First-principles data

* Ge3Si (space group P3m1), -3% biaxial strain in the (0001) plane: GFN1-xTB (tight binding) volume 22.7 Å3/atom
* RbBe2BO3F2 (space group R32), external pressure of 5 GPa: r2SCAN volume 10.9 Å3/atom; vs expt.: RbBe2BO3F2 (R32) at ambient pressure: volume 12.53 Å³/atom (293 K, diffraction)
* TiO2 (space group P3_121): PET-OMAD-S (machine-learned potential) (remark: doubtful) volume 19.6 Å3/atom; vs expt.: TiO2 (P42/mnm): volume 10.39 Å³/atom (diffraction)
* ordered Ge0.75Si0.25O2 (space group R-3), -0.8% axial strain in the [1-100] direction: MACE-MPA-0 (machine-learned potential) volume 8.6 Å3/atom
* Rb2AuInI6 (space group Fm-3m): PET-OMat-S (machine-learned potential) volume 42.2 Å3/atom
* MgZrTa2O8 (space group P2): r2SCAN volume 11.6 Å3/atom
* CrCuHgZn (space group P4mm), at 8 GPa: SevenNet-l3i5 (machine-learned potential) (remark: doubtful: it relaxed to a cell whose proportions differ from the given one's by over 8%) volume 14.4 Å3/atom
* Hf3Zr2O10 (space group R-3m), at 4 GPa: PBEsol volume 10.5 Å3/atom